First-principles data

Crystal, Symmetry, Case, Functional, Remark, Result, experiment
ordered Hf₀.₅Zr₀.₅SnO₄, P2₁, (2+2) SL, GGA-PBEsol, -, formation energy from the elements -2.60 eV atom⁻¹, -
MoWS2Te2, P3m1, 1 + 1 superlattice, LDA, -, calculated energy gap 0.37 eV, -
CoPd, R-3m, 1 + 1 superlattice, MEAM (force field), -, mean atomic volume 13.2 Å³ per atom, -
ordered ScVAl₀.₅Ga₀.₅As, Pm, (1+1) SL, PET-OMAD-S (machine-learned potential), -, formation energy from the elements -0.50 eV atom⁻¹, -
SnSb₂Te₄, -, "freestanding sheet, two monolayers stacked with a 180° twist, tellurium above tellurium", GGA-PBE, -, calculated energy gap 0.56 eV, -
TiSe₂ (titanium diselenide), -, "freestanding sheet, bilayer, 0° twist, Se atop Ti", PBE+D3(BJ), -, unit-cell parameter a 3.475 Å; average nearest-neighbor distance ⟨dNN⟩ 2.545 Å; thickness excluding van der Waals radii 9.317 Å; vertical separation of the two layer centers 6.178 Å, -
Ba₂TaSnO₆, Fm3̄m, (1+1) SL, GGA-PBE, doubtful: it includes the strain energy of another functional's geometry, formation energy from the elements -2.63 eV atom⁻¹, -
FeCoPdNi, Pmmm, -, GGA-PBEsol, -, unit-cell parameter a 3.561 Å; b-axis length 3.581 Å; cell length c 3.693 Å; volumetric mass density 9.868 g/cc; average nearest-neighbor distance ⟨dNN⟩ 2.525 Å; avg. distance from Fe to its 12 NNs 2.554 Å, -
ordered Hf₀.₅Ti₀.₅TaNbC₃, P3m1, (2+2) SL, GGA-PBEsol, -, mean atomic volume 11.0 Å³ per atom, -
titanium dioxide (anatase), -, -, LDA+U, -, mean atomic volume 11.2 Å³ per atom, volume 11.36 Å³/atom (diffraction)
ordered Li₃OBr₀.₅Cl₀.₅, P4/mmm, (1+1) SL, r²SCAN, -, volumetric mass density 2.659 g/cc; average nearest-neighbor distance ⟨dNN⟩ 2.097 Å; unit-cell parameter a 3.895 Å; cell length c 7.780 Å; avg. distance from Cl to its 12 NNs 2.730 Å; avg. distance from Br to its 12 NNs 2.776 Å, -
MoSeTe, -, "freestanding sheet, bilayer, 0° twist, Te atop Mo", PBE+D3(BJ), doubtful, valence band maximum below the vacuum level 5.46 eV, -
ZrSSe, -, "freestanding sheet, bilayer, 0° twist, S atop Se", HSE06@PBE, -, calculated direct band gap 2.217 eV, -
TiSiGe₂, P4̄m2, (1+1) SL, r²SCAN, doubtful: it includes the strain energy of another functional's geometry, formation energy from the elements 0.32 eV atom⁻¹, -
PbSnF₂I₂, P4mm, -, rev-vdW-DF2, -, hole eff. mass (directional harmonic avg.) 0.876 mₑ, -
ordered AlAs₀.₅P₀.₅, R3m, (1+1) SL, GGA-PBEsol, -, volumetric mass density 3.064 g/cc; average nearest-neighbor distance ⟨dNN⟩ 2.393 Å; unit-cell parameter a 3.941 Å; cell length c 19.32 Å; avg. distance from P to its 4 NNs 2.390 Å; avg. distance from As to its 4 NNs 2.439 Å, -
Mg2Cu4SnSi, P-3m1, 2 + 2 superlattice, GGA-PBEsol, -, DOS near EF (about ±0.4 eV) 0.236 states/eV per atom, -
ordered GaAs₀.₂₅P₀.₂₅Sb₀.₅, P4̄m2, (1+1) SL, GGA-PBEsol, doubtful: it includes the strain energy of another functional's geometry, formation energy from the elements -0.18 eV atom⁻¹, -
SnSe₂ (tin diselenide), I4̄2d, -, PW91, doubtful: it relaxed to a cell whose proportions differ from the given one's by over 8%, mean atomic volume 34.4 Å³ per atom, SnSe2 (P-3m1): volume 25.73 Å³/atom (diffraction)
TiSSe, -, "sheet, two layers, parallel, S over Se", PBE+D3(BJ), -, calculated energy gap 0.00 eV, -
Zn₃Cd₃S₂Se₂Te₂, Pm, (1+1) SL, PET-OMat-S (machine-learned potential), -, formation energy from the elements -0.59 eV atom⁻¹, -
ordered Ba₀.₅Sr₀.₅Te₀.₂₅Se₀.₇₅, P4mm, (2+2) SL, GGA-PBE, -, calculated energy gap 1.87 eV, -
ordered GaSe₀.₅S₀.₅, -, "freestanding sheet, bilayer, 180° twist, S on top of Ga", PBE+D3(BJ), -, calculated direct band gap 1.789 eV, -
Pt₃As, I4/mmm, -, PET-OMat-S (machine-learned potential), -, formation energy from the elements -0.04 eV atom⁻¹, -
CoIrNi₂Cu₄, Pm, (1+1) SL, GGA-PBE, -, DOS near EF (about ±0.4 eV) 0.966 states/eV per atom; spin polarization around the Fermi energy -37.54 %; maximum site-projected spin moment 1.483 Bohr magnetons, -
Pb4SSeTe2, Pm, -, GGA-PBE, -, formation energy from the elements -0.45 eV atom⁻¹, -
Co₃Pd, Imm2, -, r²SCAN+rVV10, -, net magnetic moment μ 1.45 μ_B/atom, -
SnS₂ (tin disulfide), -, "freestanding sheet, bilayer, 0° twist, S atop S", HSEsol, -, CBM depth below vacuum 5.13 eV, -
ordered Mo₃Si₀.₅Ge₀.₅, F4₁32, (2+2) SL, PET-OMat-S (machine-learned potential), -, Hill shear modulus 116.9 GPa; polycrystalline Young's modulus (Hill) 300.7 GPa; Poisson's ratio (Voigt–Reuss–Hill average) 0.286; polycrystalline longitudinal elastic wave velocity vl 6.449 km s⁻¹; polycrystalline shear wave velocity 3.531 km s⁻¹; θD from elastic constants 475.6 K, -
AlCdC₂Ni₆, P4/mmm, (2+2) SL, optB88-vdW, -, calculated energy gap 0.00 eV, -
Zn₂PBr, -, "freestanding sheet, bilayer, 180° twist, Br on top of Zn", HSE06, doubtful, CBM depth below vacuum 3.57 eV, -
PtTe₂ (platinum ditelluride), -, "freestanding sheet, bilayer, 0° twist, Te atop Te", LDA, -, valence band maximum below the vacuum level 4.72 eV, -